- HgZnSnSe4 [I-4]: GLLB-SC calculated band gap 1.50 eV
- NbSnS4 [P2/m], sheet, 2 layers: LDA calculated band gap 0.00 eV
- In₆Se₅S [Cm, No. 8]: r²SCAN+rVV10 calculated band gap 0.76 eV
- SnW₃O₈ [Immm, No. 71]: HSE06 calculated band gap 0.00 eV
- Al₃P₂As [P3m1, No. 156]: PBE calculated band gap 1.35 eV
- PdPtAsI [R3m, No. 160]: PBE+D3(BJ) calculated band gap 0.00 eV
- PtPdSi₂ (100) surface [Pmn2₁, No. 31], 3.5 Å film: rev-vdW-DF2 calculated band gap 0.00 eV
- Ti₄O₅ (100) surface [I4/m, No. 87], 9.9 Å film: PBE calculated band gap 0.00 eV
- Hf3C2N, (001) film, about 14 Å thick: PBEsol calculated band gap 0.00 eV
- matlockite-type BaFCl [P4/nmm, No. 129]: PBE0@PBE calculated band gap 7.65 eV
- Pb4SnS5 [I4/mmm], (100) surface, 8.5 Å film: HSEsol calculated band gap 1.70 eV; vs expt.: bulk Pb0.8Sn0.2S (alloy, Pnma): band gap = 1.22 eV (295 K, diffuse reflectance)
- hexagonal LaCl₃ (0001) surface, 8.7 Å film: r2SCAN calculated band gap 4.33 eV; vs expt.: bulk LaCl3 (P63/m): optical gap = 6.53 eV (10 K, luminescence excitation spectrum)